First-principles data

Calculations on AgBiF4 [#65] with r²SCAN yield a CBM effective mass of 0.82 m_e.

Calculations on CoFe [#187] with LAK yield an electronic DOS in a window of about ±0.2 eV centered on the Fermi energy of 1.767 states/eV per atom and a mean Fermi speed of 2.504 10⁵ m/s.

When SiC (6H, P63mc) is measured, the density is 3.218 g/cm³ (300 K, X-ray powder diffraction). Calculations on rock-salt SiC [Fm-3m] with PBEsol yield a crystal density of 4.048 g/cm³, an average distance from each atom to its closest neighbor of 2.018 angstrom, an a-axis length of 4.037 angstrom and a shortest Si nearest-neighbor distance of 2.018 angstrom.

With PBE, we obtain for PbSnSSe [#123] (+2% uniaxial strain along [110], other dimensions held) (remark: without LO-TO splitting) a highest optical phonon frequency at Γ of 101 cm⁻¹.

With PBE+D3(BJ), we obtain for Mo4SSe4Te3 [#156] (+2% biaxial strain in the (0001) plane) (remark: without LO-TO splitting) a highest optical phonon frequency at Γ of 391 cm⁻¹.

With SevenNet-l3i5 (machine-learned potential), we obtain for GdRuNiSi2 [#119] (+1.5% uniaxial strain along [001]) a volume per atom of 16.2 A^3/atom.

Calculations on Ga2PSb [#115] (P-4m2 order with 33% unlike pairs) with r²SCAN yield an E_form of -0.30 eV atom⁻¹.

Calculations on Sr2AlNbO6 [#123] (-3% biaxial strain in the (100) plane) with rSCAN yield a calculated E_g of 0.65 eV.

Calculations on AlC2N [#17] with SevenNet-0 (machine-learned potential) yield an E_form of 0.33 eV atom⁻¹.

With PBE, we obtain for Ir2Cu [#139] a softest optical mode frequency at q = 0 (negative if unstable) of 133.2 cm⁻¹.

Calculations on Ni2CuSn [#40] (-0.5% biaxial strain in the (001) plane) with PBEsol yield a maximum first-shell Cu–neighbour separation r_max of 2.787 angstrom and a relative change in the (001) interplanar spacing of 0.541 %.

Calculations on In6Se5S [#8] with rev-vdW-DF2 yield a volume per atom of 29.3 A^3/atom.

As measured, MgTe (P63mc) has a volume of 32.42 Å³/atom (diffraction). Calculations on zinc-blende MgTe with PBEsol yield a volume per atom of 33.4 A^3/atom.

With PBE+U, we obtain for NaLaHf2O6 [#123] (remark: doubtful) a m_h* (harmonic average over directions) of 1.661 m_e.

In experiments on CdTiO3 (Pnma), the band gap is 2.8 eV (powder, diffuse reflectance). Calculations on CdTiO3 [#74] with GW (G0W0@PBE) yield a calculated E_g of 3.40 eV.

Calculations on Hf3Ge2 [#127] with r²SCAN yield a volume per atom of 18.7 A^3/atom.

Calculations on MnP-type NiSi (-2% uniaxial strain along [001]) with PBEsol yield an electronic DOS in a window of about ±0.2 eV centered on the Fermi energy of 0.266 states/eV per atom.

With MACE-MPA-0 (machine-learned potential), we obtain for CuAgCl2 [#115] (at 3 GPa) (remark: doubtful: it relaxed to a cell whose proportions differ from the given one's by over 8%; without LO-TO splitting) a highest optical phonon frequency at Γ of 235 cm⁻¹.

With SevenNet-0 (machine-learned potential), we obtain for YSi2TaO8 [#119] a C44 of 74.52 GPa, a polycrystalline Poisson's ratio ν (Hill average) of 0.316, a polycrystalline longitudinal sound velocity of 7.475 km s⁻¹, a transverse acoustic velocity v_T in polycrystalline form of 3.880 km s⁻¹ and a θ_D^el of 575.4 K.

With PBEsol0, we obtain for CaBr2 [Pnnm] (on the lattice of CaCl2) a calculated E_g of 6.26 eV.

With MACE-MPA-0 (machine-learned potential), we obtain for Mg2H2GeO5 [#44] a G_VRH of 21.51 GPa, a Hill-averaged Young's modulus of 57.58 GPa, a polycrystalline Poisson's ratio ν (Hill average) of 0.339, a polycrystalline longitudinal sound velocity of 5.783 km s⁻¹, a transverse acoustic velocity v_T in polycrystalline form of 2.857 km s⁻¹ and a θ_D^el of 408.1 K.

Calculations on WSnS4 [#51] (+1% uniaxial strain along [010]) with r²SCAN+rVV10 (remark: doubtful: it relaxed to a cell whose proportions differ from the given one's by over 8%) yield a volume per atom of 21.4 A^3/atom.

Calculations on PdSn [#62] (-1% biaxial strain in the (100) plane) with PBEsol yield an electronic DOS in a window of about ±0.2 eV centered on the Fermi energy of 0.233 states/eV per atom and a mean in-plane stress σ_∥ (positive = tensile) of -1.193 GPa.

With PET-OMat-S (machine-learned potential), we obtain for VSi4C5 [#160] a bulk elastic modulus of 203 GPa.